DFT results

According to HSE12s+SOC, LaBa₃N₄ (I4/mmm) has a density of states within about 0.2 eV of the Fermi level of 0.323 states/eV per atom. According to revTPSS, Ru₂Sc₃Al (P4/mmm) has a density of states within about 0.2 eV of the Fermi level of 0.500 states/eV per atom. At the MS-B86bl level, Zr₂B (R3m) shows a density of states within about 0.2 eV of the Fermi level of 0.709 states/eV per atom. At the rev-vdW-DF2 level, Bi₄Sn₂ZnHg (I-4) shows a density of states within about 0.2 eV of the Fermi level of 0.152 states/eV per atom. At the PBEsol level, HgInPTe (R3m) shows a density of states within about 0.2 eV of the Fermi level of 0.039 states/eV per atom, a shear modulus (Hill average) of 18.88 GPa, a Young's modulus (Hill average) of 50.48 GPa, an elastic constant C11 of 78.17 GPa, an elastic constant C12 of 35.15 GPa and an elastic constant C13 of 35.54 GPa. At the r²SCAN level, AlCo₄Nb (F-43m) (-1.5% [001] uniaxial strain) shows a density of states within about 0.2 eV of the Fermi level of 1.165 states/eV per atom, an energy relative to the unstrained cell of 1.899 meV/atom and a uniaxial stress, positive in tension of -3.421 GPa. According to vdW-DF3-opt1, W₃HfC₂As₂ (P3m1) has a density of states within about 0.2 eV of the Fermi level of 0.478 states/eV per atom. According to PBEsol, ZrTiVS6 (P3m1) has a density of states within about 0.2 eV of the Fermi level of 0.247 states/eV per atom, a spin polarisation near the Fermi level of 64.49 % and a largest spin moment on one atom of 1.347 μB. At the WC level, Ga₃Ge (Fm-3m) (remark: doubtful: the k-mesh, or the interpolation on it, may be too coarse) shows a density of states within about 0.2 eV of the Fermi level of 0.348 states/eV per atom and a mean Fermi velocity of 13.22 10⁵ m/s. At the WC+SOC level, Al₆NbTi (P4/mmm) shows a density of states within about 0.2 eV of the Fermi level of 0.294 states/eV per atom. At the r²SCAN level, layered MoLiO₂ (R-3m) (under an applied pressure of 6 GPa) shows a density of states within about 0.2 eV of the Fermi level of 0.230 states/eV per atom and a mean Fermi velocity of 6.884 10⁵ m/s. At the SOGGA level, YRh4P3 (P4/mmm) (on the lattice of CaRh4P3) shows a density of states within about 0.2 eV of the Fermi level of 0.434 states/eV per atom. According to PBEsol, CuSrSi (P4/nmm) (using the SrIrSi cell parameters) has a density of states within about 0.2 eV of the Fermi level of 0.484 states/eV per atom, a Drude plasma energy (mean over directions) of 3.647 eV, a Drude plasma energy (in the basal plane) of 4.058 eV, a Drude plasma energy (along c) of 2.643 eV, a resistivity times mean free path, ρλ (mean over directions) of 18.52 10⁻¹⁶ Ω m² and a resistivity times mean free path, ρλ (in the basal plane) of 15.14 10⁻¹⁶ Ω m². According to PBEsol+D3, SnInAu₂Sr (Imm2) has a density of states within about 0.2 eV of the Fermi level of 0.465 states/eV per atom. According to WC, D03 Mn₃Si (ε = -3.6% along [001], all other strain components zero) has a density of states within about 0.2 eV of the Fermi level of 1.116 states/eV per atom, a mean Fermi velocity of 1.760 10⁵ m/s, a spin polarisation near the Fermi level of 54.89 % and a largest spin moment on one atom of 1.882 μB. As measured, unstrained Mn3Si (Fm-3m) has an ordered moment of 1.72 μB (single crystal, for Mn, single-crystal neutron diffraction). According to HSE06, A15 SnTa₃ (-2.4% biaxial strain parallel to (001)) has a density of states within about 0.2 eV of the Fermi level of 0.751 states/eV per atom, an energy relative to the unstrained cell of 28.22 meV/atom and a mean in-plane stress, positive in tension of -10.13 GPa. At the rVV10 level, Ni5Al3 (Cmmm) shows a density of states within about 0.2 eV of the Fermi level of 0.421 states/eV per atom. According to HLE17, WCu₂Br₆ (R-3) (remark: doubtful: a missing or small moment may come from starting with too little spin, or none) has a density of states within about 0.2 eV of the Fermi level of 1.260 states/eV per atom and a largest spin moment on one atom of 0.009 μB. According to HSE06, RhCaSi (P4/nmm) has a density of states within about 0.2 eV of the Fermi level of 0.398 states/eV per atom, a shear modulus (Hill average) of 50.72 GPa, a Young's modulus (Hill average) of 122.0 GPa, an elastic constant C11 of 185.7 GPa, an elastic constant C12 of 66.83 GPa and an elastic constant C13 of 45.45 GPa. According to r2SCAN+SOC, CaLa2InN (P4/mmm) has a density of states within about 0.2 eV of the Fermi level of 0.341 states/eV per atom. At the LDA level, WVSe₃Te (P3m1) (using the TaWSe₃Te cell parameters) shows a density of states within about 0.2 eV of the Fermi level of 0.391 states/eV per atom, a spin polarisation near the Fermi level of -5.34 % and a largest spin moment on one atom of 0.627 μB. At the PBEsol+SOC level, NiCu (I41/amd) shows a density of states within about 0.2 eV of the Fermi level of 1.369 states/eV per atom. According to OFR2, NiIn₅ (P4/mmm) (using the Mg₅Ni cell parameters) has a density of states within about 0.2 eV of the Fermi level of 0.393 states/eV per atom. At the LDA level, Al₃ZnBa (I4mm) shows a density of states within about 0.2 eV of the Fermi level of 0.335 states/eV per atom. At the revTPSS level, Zr₂C (P-3m1) (using the Nb₂C cell parameters) shows a density of states within about 0.2 eV of the Fermi level of 0.700 states/eV per atom and a mean Fermi velocity of 3.299 10⁵ m/s. According to PBEsol, CuAg₂AsTe₄ (I-4) ((110) biaxial strain, ε_∥ = +2%, ε_⊥ = 0) has a density of states within about 0.2 eV of the Fermi level of 0.398 states/eV per atom, an energy relative to the unstrained cell of 8.019 meV/atom and a mean in-plane stress, positive in tension of 2.105 GPa. At the r2SCAN+rVV10 level, Sn₂TiSe₆ (C2/m) (-2% biaxial strain parallel to (001)) shows a density of states within about 0.2 eV of the Fermi level of 0.163 states/eV per atom. According to HISS, AlB₂ (P6/mmm) has a density of states within about 0.2 eV of the Fermi level of 0.101 states/eV per atom. According to MN12-SX, CaAuAs (P-6m2) (+4.5% uniaxial strain along [1-100], other dimensions held) has a density of states within about 0.2 eV of the Fermi level of 0.133 states/eV per atom. According to r2SCAN+SOC, TiRu3 (Pm-3m) (on the lattice of TiCo3) has a density of states within about 0.2 eV of the Fermi level of 0.780 states/eV per atom. According to OFR2, cubic Laves phase Cr₂Ti has a density of states within about 0.2 eV of the Fermi level of 0.523 states/eV per atom. At the LAK level, ScLaAs (P4/nmm) shows a density of states within about 0.2 eV of the Fermi level of 1.069 states/eV per atom.